Computed values

spinel Cr₃O₄ (#227), at 8 GPa; r2SCAN+rVV10; density of states within about 0.4 eV of the Fermi level: 0.327 states/eV per atom; spin polarisation near the Fermi level: -100 %; largest spin moment on one atom: 3.360 μB
triclinic ordered Hf₀.₅Zr₀.₅SiN₂O (#1), on the lattice of HfGeSi2N4O2; GGA-PBE; mean distance to the nearest neighbour: 1.773 Å; mean distance from the Zr site to its 4 nearest neighbours: 2.030 Å
triclinic NiTa₂O₆ (#2); GGA-PBE; magnetic moment: 0.22 μB/atom
trigonal ordered Mg₀.₅Cd₀.₂₅Zn₀.₂₅O (#156), P3m1 order with 10% unlike pairs; LDA+U (remark: doubtful: it includes the strain energy of another functional's geometry); energy relative to the P3m1 order with 40% unlike pairs: 5.435 meV/atom
AgAl (R-3m), +2.4% uniaxial strain along [0001], other dimensions held; PW91; density of states within about 0.2 eV of the Fermi level: 0.338 states/eV per atom; mean Fermi velocity: 10.27 10⁵ m/s
rhombohedral CoPtSi₂Ge₂ (#166); PET-OMat-S (machine-learned potential); elastic constant C44: 33.91 GPa
hawleyite (CdS); r²SCAN; bulk modulus: 61 GPa [observed: CdS (P63mc): bulk modulus 62 GPa]
monoclinic Ir₂PdNiSi₄ (#6); GGA-PBE; shortest distance from Si to its first shell of neighbours: 2.371 Å; longest distance from Si to its first shell of neighbours: 2.829 Å
orthorhombic MoPt₂ (#71); CHGNet 0.3.0 (machine-learned potential); volume: 15.5 Å³/atom [observed: volume 14.77 Å³/atom (diffraction)]
Na2YAuCl6 (Fm-3m), at 6 GPa; GLLB-SC; electron effective mass: 0.47 m_e
tetragonal LaCuOS (#129); MACE-MPA-0 (machine-learned potential); volume: 17.1 Å³/atom [observed: volume 17.00 Å³/atom (diffraction)]
monoclinic NaLiTaO₂ (#8); rSCAN; density of states within about 0.4 eV of the Fermi level: 0.264 states/eV per atom
Bi4SeTe5, sheet, +1.2% uniaxial strain in its plane, at right angles to a shortest lattice vector; GGA-PBEsol; transverse strain in the plane: -0.286 %
orthorhombic ZrHfNbN₃ (#44); MACE-MPA-0 (machine-learned potential); lowest optical phonon at the zone centre (negative if imaginary): 73.41 cm⁻¹
TaVS5 (Pmm2), +2.25% shear strain between [100] and [010]; r2SCAN+D3(BJ)-ATM; density of states within about 0.2 eV of the Fermi level: 0.221 states/eV per atom
hexagonal NbRuN₂Br₂ (#187); PET-OMat-S (machine-learned potential) (remark: doubtful: it relaxed to a cell whose proportions differ from the given one's by over 8%; without LO-TO splitting); highest zone-center phonon: 766 cm-1
Mo₃Se₂S₄, ultrathin sheet; PET-OMat-S (machine-learned potential); formation energy: -0.83 eV/atom
cubic perovskite RbGeI₃; GW (G₀W₀@PBE); calculated smallest direct gap: 1.061 eV
CdZnS2 (P3m1), +1% uniaxial strain along [11-20]; Stillinger-Weber (force field); volume: 22.3 Å³/atom
tetragonal Ni₄Hf₄Ge₇ (#139); GGA-PBE; magnetic moment: 0.00 μB/atom
TiSnS₄, ultrathin sheet, +2% biaxial strain in its plane; PET-OMat-S (machine-learned potential); energy relative to the unstrained cell: 7.205 meV/atom; mean in-plane stress, positive in tension: 1.486 N/m
Cu3PTe4 (I-42m), +1% biaxial strain in the (100) plane; r²SCAN; volume: 25.8 Å³/atom
hexagonal MgSiN₂ (#187); GGA-PBEsol; volume: 13.0 Å³/atom
antiperovskite Ca3BiN (Pm-3m); GGA-PBEsol; volume: 22.8 Å³/atom [observed: volume 23.36 Å³/atom (diffraction)]